Simulation summary

DFT (PBEsol) predicts that MoSiC2 (space group R3m, No. 160) (remark: doubtful: it includes the strain energy of another functional's geometry) has a formation energy of 0.28 eV per atom.

r2SCAN+D3(BJ) predicts that As substituting for S (next to 1 Mo and 2 W) in WMo2VS8 (space group Pmm2) (12.5% As) (remark: doubtful) has a density of states within about 0.4 eV of the Fermi level of 0.459 states/eV per atom.

optB88-vdW predicts that a (11-20)-oriented CaCuP surface (space group P6_3/mmc, No. 194) (8.0 Å film) (remark: doubtful: it includes the strain energy of another functional's geometry) has a surface energy of 1.34 J/m².

rVV10 predicts that Si5Ge3 (space group P1, No. 1) (remark: doubtful: it includes the strain energy of another functional's geometry) has a formation energy of 0.20 eV per atom.

PBEsol+D3 predicts that Si2CGe (space group R3m) has a density of states within about 0.4 eV of the Fermi level of 0.206 states/eV per atom.

DFT (PBEsol) predicts that a (10-10)-oriented KAlMo2O8 surface (space group P-3m1, No. 164) (4.9 Å film) (remark: doubtful: it includes the strain energy of another functional's geometry) has a surface energy of 2.01 J/m².

DFT (PBE) predicts that a (11-20)-oriented InAlAsSb surface (space group R3m, No. 160) (3.9 Å film) has a surface energy of 0.19 J/m².

PBE+rVV10L predicts that a silver atom occupying a nickel lattice site (Ag_{Ni}) in PdNi (space group C2/m, No. 12) (12.5% Ag) has a density of states within about 0.4 eV of the Fermi level of 1.375 states/eV per atom, a spin polarisation near the Fermi level of -57.93 %, a net spin moment of the cell of 7.234 μB and a largest spin moment on one atom of 0.802 μB.

PBE+D3(BJ) gives In3Al2GaN6 (space group P31m, No. 157) (remark: doubtful: it includes the strain energy of another functional's geometry) a formation energy of -0.45 eV per atom.

DFT (PBEsol) gives GaLuO3 (space group R3c, No. 161) an electron effective mass of 0.37 electron masses.

DFT (PBE) predicts that the (110) surface of LuTiN2 (space group P4/mmm) (4.5 Å film) has a density of states within about 0.2 eV of the Fermi level of 0.493 states/eV per atom.

DFT-LDA gives GaVC2 (space group R3m, No. 160) (remark: doubtful: it includes the strain energy of another functional's geometry) a formation energy of 0.46 eV per atom.

DFT-LDA predicts that a gallium atom occupying a silicon lattice site (Ga_{Si}) in MnP-type NiSi (under -0.5% of biaxial strain in the (001) plane, 25% Ga) has a density of states within about 0.4 eV of the Fermi level of 0.265 states/eV per atom.

Measurements on MgZn3O4 (alloy, P63mc) find a band gap of 3.83 eV (film, optical absorption). B3LYP gives MgZn3O4 (space group P-4m2, No. 115) a theoretical widest gap near the Fermi level of 3.347 eV and a theoretical gap between filled and empty levels of 3.347 eV.

r2SCAN meta-GGA predicts that the (010) surface of TaNbP2 (space group Pc) (18.7 Å film) has a work function of 3.84 eV.

PW91 predicts that the (100) surface of Ta2NbC3 (space group C2/m) (20.0 Å film) has a density of states within about 0.2 eV of the Fermi level of 0.271 states/eV per atom.

When MoN (phase not stated) is measured, the work function is 5.33 eV (capacitor top electrode material). r2SCAN meta-GGA predicts that a (11-20)-oriented WC-type MoN surface (space group P-6m2, No. 187) (8.6 Å film) has a work function of 4.36 eV.

In experiments on Sc2Ni2Sn (P4/mbm), a = 7.093, c = 3.38 Å (diffraction). DFT (PBE) gives Sc2Ni2Sn (space group P4/mbm) a lattice constant a of 7.115 Å, a lattice constant c of 3.403 Å, a density of 6.285 g/cm³, a mean distance to the nearest neighbour of 2.630 Å and a shortest distance between two atoms of 2.480 Å.

DFT (PBE) gives Mg substituting for Ga (next to 1 As and 3 Sb) in Ga3AsSb2 (space group P3m1) (1 in 12) a substitution energy of 0.32 eV.

DFT-LDA predicts that Ga3Al3AsSb5 (space group Cm, No. 8) has a lattice constant a of 22.05 Å, a lattice constant b of 4.256 Å, a lattice constant c of 7.349 Å, a density of 4.971 g/cm³, a mean distance to the nearest neighbour of 2.569 Å and a β of the conventional cell of 109.4 °.

DFT (PBEsol) gives a (010)-oriented Si2C surface (space group C222_1, No. 20) (11.0 Å film) (remark: doubtful: the cells may differ in a second way, such as a distortion that only some of them made, so their differences needn't come from the stated change) a work function of 4.66 eV.

RPBE gives a (001)-oriented FeSi-type MnSi surface (9.0 Å film) a magnetic moment of 0.80 μB per atom.

r2SCAN meta-GGA gives Rb2Au2ICl5 (space group P1) a hole mass (harmonic mean over directions) of 0.277 m_e and an energy of mixing from RbAuI3 and RbAuCl3 in the C2/m structure of -0.742 meV/atom.

HSE06@PBE predicts that a (001)-oriented Si-I surface (21.7 Å film, hydrogen-capped) has an ionization energy of 5.11 eV.